CdSiP₂ chalcopyrite / the study of doping limits (r²SCAN, against HSE06's band edges) / EC − EF at the n-type doping limit -0.09 eV / lowest Fermi level attainable by p-type doping, referenced to the VBM -0.07 eV / max(n-type doping limit below CBM, p-type doping limit above VBM) -0.07 eV
Y₃Ga₃Si [Imm2] / DFT (r2SCAN) / average volume per atom 22.1 A^3/atom
AgAuS [P2₁/m] / DFT (r2SCAN) / incompressibility 32 GPa
Hf₄C₂O [C2/m] / DFT (r2SCAN) / shear modulus 121 GPa / modulus of elasticity 300 GPa
La₂Zn₅Pb [Cmcm] / DFT (r2SCAN) / net magnetization 0.00 μ_B/atom
CdTc₂O₈ [P3̄m1] / rev-vdW-DF2 / net magnetization 0.00 μ_B/atom
(001) Sc₅SiTe₅ surface [C2/m] / DFT (r2SCAN) / work function 4.53 eV
Rb2NiF4 [I4/mmm] / DFT (r2SCAN) / average volume per atom 16.4 A^3/atom
WP2O7 [Pa-3] / r²SCAN+U / average volume per atom 14.2 A^3/atom [lab value: volume = 12.56 Å³/atom (diffraction)]
(112̄1) ZrOsGe surface [P6̄2m] / DFT (r2SCAN) (remark: on the OsGe side of (11−21), next to Ge, Os and Zr) / H₂ dissociated-state energy with the fragments next to each other (r2SCAN meta-GGA) -1.23 eV
K₃BiO₃ [I4̄3m] / HSE06+D3 / calculated smallest direct gap 4.10 eV / calculated Eg^SOC 3.92 eV / D_calc 4.31 g/cm^3 / E_compound − E_competing phases -78 meV per atom
BaTbAgS3 [C2/m] / DFT (r2SCAN) / electronic contribution to the dielectric constant from r2SCAN 6.04